Compound; Space group; Method; Remark; Average volume per atom [A^3/atom]; lab value
Hf2ZrSSe5; #8; PBE+D3(BJ); -; 24; -
intermetallic PtCu5; #12; r2SCAN; -; 12; -
intermetallic NaHg; #63; PBE; -; 27; volume = 25.26 Å³/atom (diffraction)
palladium platinum germanide (PdPt3Ge4); #6; PBE; -; 17; -
SnSiGe4C6; #8; PBEsol; -; 12; -
baddeleyite (ZrO2); -; PBEsol; -; 12; volume = 11.74 Å³/atom (diffraction)
zincblende BP; -; PET-OMAD-S (machine-learned potential); -; 12; volume = 11.68 Å³/atom (diffraction)
HfSnSe4; Cm; MACE-MPA-0+D3(BJ) (machine-learned potential); -; 26; -
Nb2CN; #59; PBEsol; -; 11; -
ordered Sn0.5Ge0.5Se; #26; rev-vdW-DF2; -; 25; -
yttrium aluminum oxide (Y3AlO6); #146; SevenNet-0 (machine-learned potential); -; 13; -
niobium nitride (Nb4N5); #87; PBEsol; -; 11; volume = 11.28 Å³/atom (diffraction)
ordered HgTe0.25Se0.75; #215; PET-MAD-S 1.6+D3(BJ) (machine-learned potential); -; 31; -
ZrGeO4; #31; PBEsol; doubtful; 18; ZrGeO4 (I41/a): volume = 10.41 Å³/atom (diffraction)
3R-WS2; R3m; r2SCAN+D3(BJ)-ATM; -; 18; volume = 17.74 Å³/atom (diffraction)
ordered Cd0.25Hg0.75I2; #25; LDA; -; 38; -
CoB; Cmcm; SevenNet-l3i5 (machine-learned potential); -; 8; CoB (Pnma): volume = 7.86 Å³/atom (diffraction)
potassium copper antimonide (K5CuSb2); #166; PBEsol; -; 35; -
ordered RhSi0.5Ge0.5; #26; r2SCAN; -; 14; -
intermetallic CuAg5GaSn; #38; r2SCAN; -; 17; -
Rb2HfI5Cl; I4mm; SevenNet-0 (machine-learned potential); -; 44; -
calcium indium nitride (Ca2InN); #63; PET-OMat-S (machine-learned potential); -; 22; volume = 22.16 Å³/atom (diffraction)
ordered Cd0.2Zn0.8S0.2Se0.8; #44; Stillinger-Weber (force field); -; 23; -
ordered Hf0.5Ti0.5VO4; #71; SevenNet-l3i5 (machine-learned potential); -; 11; -
intermetallic LiLaGa6; #123; PBEsol; -; 19; -
2H-MoTe2; P63/mmc; LDA; -; 24; volume = 24.96 Å³/atom (diffraction)
intermetallic Ni4CuAuIn6; #71; PET-OMat-S (machine-learned potential); -; 19; -
ordered Li3Sb0.5As0.5; #38; r2SCAN; -; 18; -
Mg2TiSiO6; #146; MACE-MPA-0 (machine-learned potential); -; 10; -
AsNbO4; #33; SevenNet-0 (machine-learned potential); -; 14; -
perovskite KMgF3; -; LDA; -; 12; volume = 12.67 Å³/atom (diffraction)
Mg3As2; Pn-3m; PET-OMat-S (machine-learned potential); -; 24; volume = 22.70 Å³/atom (diffraction)